C6H5CuN4O2S (P21/c): calculated and measured properties

Volume. Calculations give 10.72 Å³/atom with r2SCAN+rVV10. In the lab it is 11.62 Å³/atom (296 K, diffraction).